DFT results

DFT (PBEsol) run on AlSb (aluminium antimonide), under 2 GPa finished: incompressibility = 62 GPa [expt.: AlSb (F-43m) at ambient pressure: bulk modulus = 58.2 GPa]
DFT (PBEsol) run on PdRuHfSi2 in I-4m2, no. 119 finished: incompressibility = 202 GPa
PET-OMat-S (machine-learned potential) run on Au5Cd in F-43m, no. 216 finished: incompressibility = 109 GPa
DFT (PBEsol) run on zinc-blende ZnS in F-43m, no. 216 finished: incompressibility = 79 GPa [expt.: bulk modulus = 77.6 GPa (zincblende)]
PET-OMAD-S (machine-learned potential) run on Pb3STe2 in P-3m1 finished: incompressibility = 45 GPa
DFT (PBEsol) run on AlN (aluminium nitride), +0.5% equibiaxial strain in (0001) finished: incompressibility = 196 GPa [expt.: unstrained AlN (wurtzite, P63mc): bulk modulus = 210 GPa (300 K, adiabatic, derived from single-crystal stiffnesses)]
PET-MAD-S 1.6 (machine-learned potential) run on C15 Mg2La finished: incompressibility = 32 GPa
MACE-MPA-0 (machine-learned potential) run on NbCo2Cu in P4/mmm finished: incompressibility = 223 GPa
DFT (PBEsol) run on Al2TaTi in P4/mmm, no. 123 finished: incompressibility = 142 GPa
DFT (PBEsol) run on NaCl-type barium monotelluride finished: incompressibility = 32 GPa [expt.: bulk modulus = 29.4 GPa]
DFT (PBEsol) run on Ag2CoTi in P4mm, no. 99 finished: incompressibility = 136 GPa
DFT (PBEsol) run on InB3N4 in P-43m finished: incompressibility = 277 GPa
GFN1-xTB (tight binding) run on B3P2N in Imm2, no. 44 finished: incompressibility = 208 GPa
DFT (PBEsol) run on GaInN2 in P3m1, no. 156 finished: incompressibility = 156 GPa
PET-OMat-S (machine-learned potential) run on TaNb in Pm-3m, no. 221 finished: incompressibility = 177 GPa
PET-MAD-S 1.6 (machine-learned potential) run on NbTi2CN2 in I4/mmm, no. 139 finished: incompressibility = 261 GPa
DFT (PBEsol) run on cubic trilithium antimonide, -1.6% uniaxial deformation along [110] finished: incompressibility = 35 GPa
DFT (PBEsol) run on Nb (columbium), under 2 GPa finished: incompressibility = 189 GPa [expt.: Nb (Im-3m) at ambient pressure: bulk modulus = 169 GPa (298 K, isothermal, ultrasonic)]
DFT (PBEsol) run on Cu2TaZr in P-6m2, no. 187 finished: incompressibility = 138 GPa
MACE-MPA-0 (machine-learned potential) run on Ag2BC2 in I4/mmm, no. 139 (remark: doubtful: it relaxed to a cell whose proportions differ from the given one's by over 8%) finished: incompressibility = 142 GPa
DFT (PBEsol) run on niningerite (magnesium monosulfide), +3% uniaxial deformation along [001] finished: incompressibility = 72 GPa [expt.: unstrained MgS (Fm-3m): bulk modulus = 78.9 GPa]
DFT (PBEsol) run on NaCl (common salt), under 6 GPa finished: incompressibility = 52 GPa [expt.: NaCl (Fm-3m) at ambient pressure: bulk modulus = 25.3 GPa]
DFT (LDA) run on ScAlN2 in P4/mmm finished: incompressibility = 241 GPa
PET-OMAD-S (machine-learned potential) run on TiHfC in R3m, no. 160 finished: incompressibility = 128 GPa
PET-OMAD-S (machine-learned potential) run on zinc-blende GaSb in F-43m, at 3 GPa finished: incompressibility = 62 GPa [expt.: GaSb (F-43m) at ambient pressure: bulk modulus = 56.5 GPa]
DFT (PBE) run on WMoCa2O8 in I-4, no. 82 finished: incompressibility = 73 GPa
DFT (PBEsol) run on SrP in P-62m, no. 189 finished: incompressibility = 49 GPa
DFT (PBEsol) run on ScPb3Se4 in Pm-3m finished: incompressibility = 58 GPa
PET-OMAD-S (machine-learned potential) run on AlBAs2 in P-4m2, no. 115 finished: incompressibility = 91 GPa
DFT (PBEsol) run on Al2MgGeN4 in I-4, no. 82 finished: incompressibility = 183 GPa
DFT (PBEsol) run on rock-salt lanthanum monoantimonide in Fm-3m, no. 225 finished: incompressibility = 57 GPa [expt.: bulk modulus = 71.5 GPa (powder, high-pressure X-ray diffraction)]
DFT (PBEsol) run on LiF (lithium fluoride) finished: incompressibility = 74 GPa [expt.: bulk modulus = 64.3 GPa (B1 (rock salt), ultrasonic measurement)]